Computed values

formula & symmetry & system & theory & volume per atom [A^3/atom] & expt. \\
\hline
NaB2F7 & Pnn2 & - & DFT (PBE) & 18 & - \\
KY$_2$SbTe$_2$ & #164 & - & r2SCAN meta-GGA & 34 & - \\
Cu$_2$TiO$_3$ & #12 & - & HSE06 hybrid DFT & 13 & - \\
CsFeO3 & Pbcm & - & r2SCAN meta-GGA & 19 & - \\
CuFeCl$_4$ & #112 & - & r2SCAN meta-GGA & 25 & - \\
Te$_6$ICl$_2$ & #12 & - & r2SCAN+rVV10 & 35 & - \\
Na$_4$MgNi$_3$O$_8$ & #166 & - & r2SCAN meta-GGA & 10 & - \\
TaTcO4Cl4 & Cmm2 & no spin & vdW-DF3-opt2 & 21 & - \\
Ce2Ni5Zn2 & R-3m & - & DFT (PBE) & 15 & volume = 14.42 Å³/atom (293 K, diffraction) \\
O4N3H9S2 & P1 & - & r2SCAN+D4 & 10 & - \\
KLiBeF4 & P63 & - & r2SCAN meta-GGA & 13 & - \\
ZnMnS$_2$ & #156 & - & r2SCAN meta-GGA & 20 & - \\